Simulation summary

At the PBEsol level, Nb (columbium) (uniaxially strained by -3% along [110]) shows a density of states within about 0.2 eV of the Fermi level of 1.446 states/eV per atom, a mean Fermi velocity of 5.780 10⁵ m/s, a Drude plasma energy (mean over directions) of 9.443 eV, a resistivity times mean free path, ρλ (mean over directions) of 3.817 10⁻¹⁶ Ω m² and a uniaxial stress, positive in tension of -1.700 GPa. In the lab, unstrained Nb (Im-3m) shows a plasma energy of 7.21 eV (from infrared Drude fit, optical) and a product of resistivity and mean free path of 3.72 10⁻¹⁶ Ω m² (the material constant of Mayadas et al.).

According to PBEsol, cubic ordered K0.75Li0.25Br (Pm-3m, no. 221) has a volume of 32.0 Å³ per atom.